First-principles data

With r2SCAN+rVV10, we obtain for a (110) slab of monoclinic Ga$_3$Ru(NO$_2$)$_4$(NO$_3$)$_{16}$ in C2 (remark: may be polar) a surface energy γ of 0.27 J/m².

With r2SCANh, we obtain for GdFeO3-type YVO$_3$ a calculated minimum vertical gap between the valence and conduction bands of 1.71 eV, a density ρ of 5.58 g/cm³ and an energy relative to competing phases of -51 meV/atom. In experiments on YVO3 (Pnma), the band gap is 1.5 eV (orthorhombic perovskite, G-type spin and C-type orbital order, single crystal, 10 K, reflectivity with Kramers-Kronig analysis).

Calculations on hexagonal ScMn$_6$Sn$_6$ in P6/mmm with r2SCAN yield a ΔE$_f$ of -0.15 eV/atom.

Calculations on CoMoC2O4N2H8 in P21/c with r2SCAN+rVV10 yield a volume of 9.1 A^3/atom. Experimentally, it has a volume of 9.64 Å³/atom (293 K, diffraction).

Calculations on a (10$\bar{1}$4) slab of rhombohedral Sc$_2$GeSe in R$\bar{3}$m with r2SCAN yield an electron work function of 4.10 eV.

Calculations on triclinic Pb$_2$P$_2$O$_7$ in P$\bar{1}$ with HSE06 yield a static dielectric constant ε$_0$ of 28.4.

With r2SCAN+rVV10, we obtain for tetragonal LiNi$_2$Cu$_3$ in P4mm (remark: the magnetic order is undecided) a highest magnetic moment on any atom of 0.67 μB, a μ_0M_s of 0.21 T, a magnitude of the spin polarization at the Fermi level of 44 % and a min(E$_{non}$-FM) − E$_{FM}$ of 2 meV per magnetic atom.

Calculations on a (11$\bar{2}$0) slab of rhombohedral Zn$_2$Al$_2$O$_5$ in R3m with r2SCAN yield a valence band maximum below the vacuum level of 5.93 eV.